Calculated properties

chromium aluminum arsenide (Cr2AlAs) (P21), -1.5% isotropic strain within the (100) plane
functional: PET-OMat-S (machine-learned potential)
mean atomic volume: 13.5 A^3/atom

SiO2 (Cc)
functional: MACE-MPA-0 (machine-learned potential)
mean atomic volume: 15.8 A^3/atom
measured: volume = 14.74 Å³/atom (diffraction)

Ge2Si9C (P3m1)
functional: GGA-PBEsol
mean atomic volume: 18.8 A^3/atom

tantalum phosphide (Ta5P6) (P63/mcm), +1.5% isotropic strain within the (10-10) plane
functional: MACE-MPA-0 (machine-learned potential)
mean atomic volume: 16.5 A^3/atom

TiMoCo intermetallic (Ima2), +1.2% isotropic strain within the (100) plane
functional: EAM (force field)
mean atomic volume: 15.0 A^3/atom

ordered CuCl0.8Br0.2 (I4/mmm)
functional: r²SCAN
mean atomic volume: 17.0 A^3/atom

barium gallium tantalum oxide (Ba4GaTaO8) (C2/m), +2.4% strain applied along the [100] axis
functional: GGA-PBE
mean atomic volume: 16.5 A^3/atom

CuO (P63mc)
functional: GGA-PBE
mean atomic volume: 11.7 A^3/atom
measured: CuO (C2/c): volume = 10.13 Å³/atom (diffraction)

ZrSi5C6 (P3m1)
functional: GGA-PBEsol
mean atomic volume: 11.2 A^3/atom

CuCdS2 (P-4m2)
functional: MACE-MPA-0 (machine-learned potential)
mean atomic volume: 21.7 A^3/atom

open-framework Si (Si24) (Cmcm), -3% isotropic strain within the (100) plane
functional: GGA-PBE
mean atomic volume: 21.0 A^3/atom
measured: unstrained Si (Fd-3m): volume = 20.02 Å³/atom (298 K, diffraction)

defect chalcopyrite ZnGa2Se4, +1% isotropic strain within the (001) plane
functional: PET-OMat-S+D3(BJ) (machine-learned potential)
mean atomic volume: 24.0 A^3/atom

lithium gallium vanadium sulfide (LiGaVS4) (Imma), +2% isotropic strain within the (100) plane
functional: GGA-PBEsol
mean atomic volume: 18.3 A^3/atom

Mg2PtPb (P63/mmc)
functional: PET-OMat-S (machine-learned potential)
mean atomic volume: 21.0 A^3/atom

tungsten vanadium sulfide (W3VS8) (Imm2), +1% strain applied along the [100] axis
functional: LDA
mean atomic volume: 16.7 A^3/atom

Cd3SSeTe (P1), Cm-type order, 71% pairs of dissimilar atoms
functional: Stillinger-Weber (force field)
mean atomic volume: 28.6 A^3/atom

tantalum tungsten molybdenum sulfide (TaW2MoS8) (P-6m2), -0.5% isotropic strain within the (0001) plane
functional: PBE+D3(BJ)
mean atomic volume: 17.5 A^3/atom

Mo2SiN (P4/mmm)
functional: GGA-PBEsol
mean atomic volume: 12.6 A^3/atom

thallium rhenium sulfide (TlReS4) (I41/amd), under 3 GPa pressure
functional: PET-OMAD-S (machine-learned potential)
mean atomic volume: 25.4 A^3/atom

CuZr (Pm-3m), +1% biaxial strain in the (111) plane
functional: GGA-PBE
mean atomic volume: 17.7 A^3/atom

tantalum tungsten molybdenum phosphide (TaW2MoP4) (Cm), +0.8% isotropic strain within the (001) plane
functional: GGA-PBEsol
mean atomic volume: 14.7 A^3/atom

hafnium molybdenum carbide (Hf5MoC4) (P-3m1), under 6 GPa pressure
functional: GGA-PBEsol
mean atomic volume: 13.9 A^3/atom

MnFeCo3Ni3 intermetallic (P4mm), +1.5% strain applied along the [001] axis
functional: MEAM (force field)
mean atomic volume: 11.3 A^3/atom

Ni3Pd (Fm-3m), at 4 GPa
functional: MEAM (force field)
mean atomic volume: 11.8 A^3/atom